First-principles data

Compound  Space group  System  Theory  Calculated minimum vertical band gap [eV]  experimental value
GeBi3SbTe7  No. 156  -  GW (G0W0@PBE)  0.519  -
sodium antimonide (NaSb)  No. 14  +3% strain along the [100] axis, no transverse cell relaxation  DFT-PBE  0.545  unstrained NaSb (P21/c): band gap 0.82 eV
ordered Cd0.375Zn0.625S  No. 156  +2% uniaxial deformation along [1-100]  HSEsol  2.184  -
kyanite (Al2SiO5)  -  +3% uniaxial deformation along [001]  PBE+D3  5.234  unstrained Al2SiO5 (kyanite, P-1): band gap 9.4 eV (300 K, normal-incidence specular reflectance)
PbSi2C3  No. 156  at p = 3 GPa  GW (G0W0@PBE)  2.117  -
gallium aluminum nitride (GaAl5N6)  No. 146  -  GW (G0W0@PBE)  5.141  -
sodium niobate  No. 38  -  GW (G0W0@PBE)  4.371  NaNbO3 (Pbcm): smallest direct gap 4.45 eV (295 K, spectroscopic ellipsometry)
ordered Ge0.25Sn0.75O2  No. 10  -  GW (G0W0@PBE)  2.525  -
K2FBr  No. 38  at p = 8 GPa  DFT-PBEsol  4.087  -
Zr2TiSiO8  No. 65  -3% uniaxial deformation along [100]  DFT-HSE06  3.339  -
SiO2  P6222  -  PBE+D3(BJ)  6.147  SiO2 (P42/mnm): optical gap 8.75 eV (single crystal, 290 K, optical absorption threshold)
ordered Mg0.5Zn0.5O  No. 12  -  GLLB-SC  4.155  Mg0.5Zn0.5O (alloy, P63mc): band gap 4.5 eV (film)
boron phosphide  No. 187  -  TASK  1.210  BP (F-43m): smallest direct gap 4.25 eV (film, photo- and electroreflectance)
PbZn3Se2Te2  No. 8  biaxially strained by +1.2% in the (010) plane  HSE06@PBE  1.949  -
B20 iron monosilicide  -  -  HSEsol  1.465  smallest direct gap 0.07 eV (cubic FeSi (B20), single crystal, 7 K, spectroscopic ellipsometry)
GaB3N2P2  No. 44  biaxially strained by -0.8% in the (010) plane  PBE0  3.401  -